Calculated properties

According to MACE-MPA-0 (machine-learned potential), MgCd₂Te₃ [Cmc2₁] has a mean atomic volume of 36.2 Å^3/atom.

At the DFT (PBEsol) level, CaNi₄S₆O₂ [R3̄m] shows a mean atomic volume of 18.2 Å^3/atom.

At the rVV10 level, HgHCl [P1] shows a mean atomic volume of 23.1 Å^3/atom.

At the DFT (PBEsol) level, NaInTe2 [C2] shows a mean atomic volume of 32.2 Å^3/atom. Experiment gives NaInTe2 (I4/mcm) a volume of 31.53 Å³/atom (diffraction).

At the r2SCAN meta-GGA level, Pd₂HgCu₃ [P4/mmm] shows a mean atomic volume of 14.1 Å^3/atom.

According to r2SCAN meta-GGA, calcite calcium carbonate [R3̄c] (at 16 GPa) has a mean atomic volume of 10.6 Å^3/atom. Measurements on CaCO3 (R-3c) at ambient pressure find a volume of 12.27 Å³/atom (diffraction).

According to PBEsol+D3, γ-InSe [R3m] has a mean atomic volume of 28.5 Å^3/atom.

According to rev-vdW-DF2, Ti₂TaNbRu₄ [P4/mmm] has a mean atomic volume of 15.1 Å^3/atom.

At the PET-OMat-S (machine-learned potential) level, cubic cadmium sulfide [F4̄3m] shows a mean atomic volume of 26.1 Å^3/atom. Measurements on it find a volume of 24.81 Å³/atom (diffraction).

At the DFT (PBEsol) level, Pt₂CuAl [Cmmm] shows a mean atomic volume of 13.7 Å^3/atom.

At the DFT-LDA level, Ba4SrAu2S4O4 [Immm] shows a mean atomic volume of 21.2 Å^3/atom.

At the HSE12s+SOC level, Lu6N3S2O [C2/m] shows a mean atomic volume of 15.3 Å^3/atom.

At the r2SCAN+D3(BJ)-ATM level, SrSnF₆ [P312] shows a mean atomic volume of 16.8 Å^3/atom.

According to BLYP, ordered MgS₀.₂Se₀.₈ [I4/mmm] (-0.75% biaxial strain in the (001) plane) has a mean atomic volume of 21.2 Å^3/atom.

At the DFT (PBEsol) level, fluorite-type SrCl2 [Fm-3m] shows a mean atomic volume of 27.6 Å^3/atom. When it is measured, the volume is 28.30 Å³/atom (diffraction).

At the rSCAN level, TaIrGe [F4̄3m] (+2% biaxial strain in the (110) plane) shows a mean atomic volume of 18.2 Å^3/atom.

At the SCAN+rVV10 level, germanium telluride [Cmc2₁] shows a mean atomic volume of 30.4 Å^3/atom. Experimentally, GeTe (Fm-3m) has a volume of 27.27 Å³/atom (diffraction).

At the HISS level, InMnVBr₆ [P312] shows a mean atomic volume of 28.2 Å^3/atom.

At the HSE06 hybrid DFT level, Rb₃SbSe₄ [I4̄3m] shows a mean atomic volume of 37.3 Å^3/atom.

At the HSE06 hybrid DFT level, MnSnF₆ [P1̄] (remark: not the ground state) shows a mean atomic volume of 16.1 Å^3/atom. When MnSnF6 (R-3) is measured, the volume is 14.93 Å³/atom (diffraction).

According to HSE06+D3(BJ), W₂Ti₂S₇Se [P3m1] has a mean atomic volume of 17.6 Å^3/atom.

According to DFT (PBEsol), K₂PtS₂ [Immm] has a mean atomic volume of 23.6 Å^3/atom. In the lab, K2PtS2 (Immm) shows a volume of 23.82 Å³/atom (diffraction).

According to DFT (PBEsol), NaAgHgGeSSe₃ [P1] (+1% biaxial strain in the (010) plane) has a mean atomic volume of 26.0 Å^3/atom.

At the r2SCAN meta-GGA level, HfTi3N2 [Imma] shows a mean atomic volume of 13.1 Å^3/atom.